DFT results

K3RbZnP2 [R3m] by PET-MAD-S 1.6 (machine-learned potential) -> lowest optical phonon at the zone centre (negative if imaginary) 45.47 cm⁻¹
CsH [Pm-3m], +3% biaxial strain in the (111) plane by r²SCAN -> volume 28.8 Å³ per atom [expt.: unstrained CsH (Fm-3m): volume 32.40 Å³/atom (diffraction)]
C4H6N4O3S2 [P-1], at 4 GPa by r2SCAN+D3(BJ)-ATM (remark: doubtful) -> hole mass (harmonic mean over directions) 4.406 m_e
IrAl2 [Fm-3m] by SCAN+rVV10 -> density of states within about 0.2 eV of the Fermi level 0.393 states/eV per atom, mean Fermi velocity 8.920 10⁵ m/s
TiPdGe [P-62m], +1.6% strain applied along the [0001] axis by GGA-PBEsol -> theoretical band gap 0.00 eV
Cs2KRbMg2Cd2Sb4 [Fmm2], +2.4% uniaxial strain along [100], other dimensions held by LAK -> hole mass (harmonic mean over directions) 0.410 m_e
LuIrAl [P-62m] by r²SCAN (remark: doubtful: it includes the strain energy of another functional's geometry) -> formation energy -1.03 eV per atom
Mg3Cd2BeSe6 [P3m1] by GGA-PBEsol -> elastic Debye temperature 212.4 K
MgHgZn2TeSe3 [Cm] by HSE -> shortest distance from Mg to its first shell of neighbours 2.567 Å, longest distance from Mg to its first shell of neighbours 2.761 Å
ordered MnP0.25As0.75 [Pm], +2.4% strain applied along the [001] axis by HSE -> density of states within about 0.2 eV of the Fermi level 0.389 states/eV per atom, spin polarisation near the Fermi level -18.19 %, largest spin moment on one atom 3.264 μB
CdSn2S3 [Cmcm] by r2SCAN+rVV10 -> density of states within about 0.4 eV of the Fermi level 0.067 states/eV per atom, energy relative to the I4/mmm order 4.359 meV/atom
Cd2LuSbO6 [C2/m] by r²SCAN -> volume 12.8 Å³ per atom
Nb8Fe [I4/mmm] by MACE-MPA-0 (machine-learned potential) -> shear modulus (Hill average) 33.46 GPa, Young's modulus (Hill average) 94.71 GPa, elastic constant C11 288.2 GPa, elastic constant C12 137.2 GPa, elastic constant C13 138.6 GPa, elastic constant C33 271.1 GPa
Hf2Fe2In [P4/mbm] by MACE-MPA-0 (machine-learned potential) -> shear modulus (Hill average) 53.27 GPa, Young's modulus (Hill average) 137.7 GPa, elastic constant C11 185.6 GPa, elastic constant C12 82.89 GPa, elastic constant C13 87.83 GPa, elastic constant C33 125.2 GPa
Ti2Nb3Ru5 [P4/mmm] by vdW-DF3-opt1 -> density of states within about 0.2 eV of the Fermi level 0.932 states/eV per atom
CoFe5 [Amm2], on the lattice of CoNi5 by HSE03 -> density of states within about 0.2 eV of the Fermi level 0.500 states/eV per atom, spin polarisation near the Fermi level -58.78 %, largest spin moment on one atom 2.978 μB
Fe6SnSi [P4/mmm], +3.6% uniaxial strain along [110] by v2-sregTM -> net magnetic moment 1.49 μB per atom
La4Zn4Al3In [Pm] by HSE -> theoretical band gap 0.00 eV
molybdenum diphosphide [Cmc21], at 6 GPa by r2SCAN+rVV10 -> volume 14.2 Å³ per atom
Ni2Co3RuSi4 [Pmm2] by SevenNet-0 (machine-learned potential) -> energy relative to the P2/m order 7.966 meV/atom
Ti4RuAu [P4/mmm] by vdW-DF-cx (remark: doubtful: it includes the strain energy of another functional's geometry) -> formation energy -0.44 eV per atom
YbNiAs [P-62m], at 6 GPa by r2SCAN-L -> density of states within about 0.2 eV of the Fermi level 0.550 states/eV per atom
Ta2CrFe [P42/mmc] by GGA-PBEsol -> net magnetic moment 0.05 μB per atom
iron vanadate [C2/m] by PBEsol+DMFT (remark: not the ground state) -> theoretical band gap 1.50 eV [expt.: FeVO4 (P-1): optical gap 2.1 eV]
CsScMnI6 [P312] by HSE -> density 3.831 g/cm³, mean distance to the nearest neighbour 3.008 Å, lattice constant a 7.519 Å, lattice constant c 8.802 Å, mean distance from the I site to its 2 nearest neighbours 2.907 Å
CH3N3O2Se [P-1], at 4 GPa by r2SCAN+D3(BJ) (remark: without LO-TO splitting) -> highest zone-center phonon frequency 3218 cm⁻¹
La2FeRhGe4 [Amm2], +1.5% (010) biaxial strain by GGA-PBEsol -> volume 19.7 Å³ per atom
Ru7Ga3 [C2/m], lattice parameters set to Fe7Ga3 values by GGA-PBEsol -> theoretical band gap 0.00 eV
C4H6N4O3Se2 [P-1], -1.6% (100) biaxial strain by rVV10 -> mean electron effective mass 3.03 electron masses
P [Pa-3] by HSE03 -> theoretical band gap 2.20 eV [expt.: P (orthorhombic black phosphorus, Cmce): band gap 0.28 eV (powder, diffuse reflectance infrared spectroscopy)]
PuZn2 [P6/mmm] by GGA-PBEsol -> formation energy -0.31 eV per atom
Sc2BiSb [P-6m2] by r²SCAN -> volume 26.6 Å³ per atom